| Compound | Symmetry | Case | Method | Remark | Result | experiment |
|---|---|---|---|---|---|---|
| tetragonal HgMg2SeTe2 | No. 119 | - | DFT-PBEsol | - | V/N 31.2 Å³/atom | - |
| monoclinic V4NiPt2Co | No. 6 | - | DFT-PBE | - | DOS near E_F (about ±0.2 eV) 0.970 states/eV per atom; spin polarization near the Fermi level 11.63 %; highest spin moment of any atom 0.912 Bohr magnetons | - |
| hexagonal Ce2BeAs2Te | No. 187 | - | DFT-PBEsol | - | D_calc 5.100 g/cm3; mean nearest-neighbour distance 2.534 Å; length of lattice vector a 4.476 Å; unit-cell edge length c 10.63 Å; average distance from the Ce site to its 3 nearest neighbors 2.870 Å | - |
| ordered PbS0.5Se0.5 | - | nanosheet, uniaxial strain of +2% parallel to the shortest primitive vector | DFT (LDA) | doubtful | valence band maximum below the vacuum level 4.57 eV | - |
| SnCuO2 | - | nanosheet | optB86b-vdW | doubtful | DOS near E_F (about ±0.2 eV) 0.250 states/eV per atom | - |
| monoclinic GeCSi10 | No. 8 | under +2.25% shear between [010] and [001] | PET-MAD-S 1.6 (machine-learned potential) | - | minimum optical phonon frequency ω_min at the Γ point (imaginary modes negative) 115.4 cm^-1 | - |
| Mg2CdZnS4 | P4mm | - | HSE06@PBE | - | theoretical energy band gap 1.55 eV | - |
| trigonal Ni2CoSi6 | No. 164 | - | DFT-PBE | - | V/N 13.1 Å³/atom | - |
| trigonal Co8Mo2NbTa | No. 156 | -1% axial strain in the [1-100] direction | DFT (r2SCAN) | doubtful | magnetic moment per atom 1.21 Bohr magnetons per atom | - |
| tetragonal ordered InAs0.5Sb0.5 | No. 115 | - | r2SCAN+D3(BJ) | - | polycrystalline shear modulus in the Voigt-Reuss-Hill approximation 24.37 GPa; Young's modulus (Voigt–Reuss–Hill average) 63.18 GPa; C11 89.03 GPa; C12 25.85 GPa; C13 40.59 GPa; C33 73.12 GPa | - |
| Sc2GaAl3N6 | Cm | +2% biaxial strain in the (100) plane | PET-OMAD-S+D3(BJ) (machine-learned potential) | - | ΔE vs. the undeformed cell 12.05 meV per atom; average in-plane stress (tensile positive) 10.10 GPa | - |
| rock-salt tin antimonide | - | - | DFT (r2SCAN) | - | length of lattice vector a 6.141 Å; D_calc 6.897 g/cm3; mean nearest-neighbour distance 3.070 Å | a = 6.142 Å (cubic B1), density 6.94 g/cm³ (B1) |
| rhombohedral WSnLi2O6 | No. 146 | - | revTPSS | - | theoretical energy band gap 2.75 eV | - |
| tetragonal Ti2HfN3 | No. 139 | - | PET-MAD-S 1.6 (machine-learned potential) | without LO-TO splitting | ω_max(Γ) 577 cm^-1 | - |
| tetragonal YNaAsBr | No. 123 | -3% equibiaxial strain in (001) | CHGNet 0.3.0 (machine-learned potential) | - | V/N 24.5 Å³/atom | - |
| cubic Fe21Mg2Ge6 | No. 225 | - | DFT-PBE | - | highest spin moment of any atom 3.040 Bohr magnetons | - |
| safflorite (cobalt diarsenide) | No. 58 | - | DFT (LDA) | - | DOS near E_F (about ±0.2 eV) 0.328 states/eV per atom | - |
| monoclinic ordered Mg0.5Zn0.5O | No. 6 | - | PET-OMat-S (machine-learned potential) | - | V/N 9.9 Å³/atom | - |
| ilmenite-type zinc metasilicate | No. 148 | -0.75% axial strain in the [1-100] direction | DFT-PBE | - | ΔE vs. the undeformed cell 0.493 meV per atom; uniaxial tensile stress (negative in compression) -2.210 GPa | - |
| BiSbSe3 | - | nanosheet | DFT-PBE | - | formation energy -0.32 eV per atom | - |
| CaCNSb | R3m | - | WC | - | theoretical energy band gap 0.27 eV | - |
| orthorhombic WNbTiN3 | No. 44 | - | PET-OMat-S (machine-learned potential) | - | V/N 10.3 Å³/atom | - |
| 2H-silicon carbide | - | input structure: wurtzite (B4) | HSE06@PBE | - | theoretical energy band gap 3.20 eV | band gap 3.2 eV (2H) |
| Ti3CoPd2Ge3 | Amm2 | -0.5% uniaxial strain along [100] | MACE-MPA-0 (machine-learned potential) | - | ΔE vs. the undeformed cell 0.141 meV per atom; uniaxial tensile stress (negative in compression) -0.583 GPa | - |
| ScCu2GaO4 | C2/m | - | MACE-MPA-0 (machine-learned potential) | - | compression modulus 137 GPa | - |
| B2NAs | P-6m2 | - | rVV10 | doubtful: the cell is unstable against strain in DFT | C11 180.0 GPa; C12 380.4 GPa; C13 1.51 GPa; C33 31.09 GPa; C44 7.57 GPa | - |
| hexagonal Ga2Nb | No. 191 | - | DFT-PBEsol | - | V/N 15.7 Å³/atom | - |
| hexagonal ScInO3 | No. 194 | - | DFT-PBEsol | without LO-TO splitting | ω_max(Γ) 636 cm^-1 | - |
| orthorhombic ordered NiSi0.25Ge0.75 | No. 31 | - | DFT (LDA) | - | formation energy -0.36 eV per atom | - |
| monoclinic Ni3Fe2Mn | No. 12 | - | MEAM (force field) | - | polycrystalline shear modulus in the Voigt-Reuss-Hill approximation 67.95 GPa; Young's modulus (Voigt–Reuss–Hill average) 180.1 GPa; polycrystalline Poisson's ratio ν (Hill average) 0.326; longitudinal acoustic velocity (polycrystalline average) 5.659 km/s; polycrystalline shear wave velocity 2.878 km/s; Debye characteristic temperature from elastic data 424.7 K | - |
| tetragonal neodymium cuprate | No. 139 | - | PW91 | - | DOS near E_F (about ±0.2 eV) 0.764 states/eV per atom; spin polarization near the Fermi level 90.38 %; highest spin moment of any atom 2.842 Bohr magnetons | ordered moment 1.3 μB (for Nd, 0.4 K, neutron diffraction) |
| trigonal ordered CdSe0.5Te0.5 | No. 156 | -0.8% equibiaxial strain in (0001) | PBE+D3 | - | V/N 31.8 Å³/atom | - |